[SCAN] ordered MoS₁.₂₅Se₀.₂₅Te₀.₅ (space group Cm), under biaxial strain of -0.75% in the (100) plane: calculated band gap = 0.62 eV
[DFT (PBEsol)] ordered SrHf₀.₅Ti₀.₅O₃ (space group P4/mmm), at p = 12 GPa (remark: doubtful): hole mass (harmonic mean over directions) = 1.165 m_e
[PBE+U] RbNiSbO₄ (space group R3̄): largest spin moment on one atom = 1.790 μB
[DFT (PBEsol)] Cd2FeO6, sheet (remark: doubtful: the run may have ended in a false, metastable or unconverged electronic or spin state): density of states within about 0.2 eV of the Fermi level = 1.121 states/eV per atom, spin polarisation near the Fermi level = 6.23 %, largest spin moment on one atom = 2.279 μB
[HSEsol] β-gallium monoselenide (space group P6₃/mmc), under biaxial strain of -0.8% in the (0001) plane: calculated band gap = 1.79 eV; vs experimental value: unstrained GaSe (P63/mmc): band gap = 2.01 eV (295 K, photoluminescence peak)
[DFT (PBEsol)] ordered In₀.₂₅Ga₀.₂₅Al₀.₅Sb (space group P1), 46% unlike-species pairs, Cm ordering: volume = 30.4 Å³ per atom
[rSCAN] CeNi4Sn (space group Cmmm) (remark: doubtful): density of states within about 0.2 eV of the Fermi level = 1.287 states/eV per atom
[DFT-LDA] tin(II) oxide (space group Cmce): electron effective mass = 0.29 electron masses
[r2SCAN meta-GGA] PdNi₃Ge₂Si₂ (space group Pm): density of states within about 0.2 eV of the Fermi level = 0.256 states/eV per atom
[PBE+D3(BJ)] MgCdZn2O4 (space group P3m1), -0.75% biaxial strain in the (0001) plane: electron effective mass = 0.17 electron masses
[DFT (PBEsol)] V6GaGe (space group Pm-3): volume = 13.2 Å³ per atom
[r2SCAN meta-GGA] VNi₃Te₈, atomically thin sheet (remark: not the ground state): magnetic moment = 0.16 μB per atom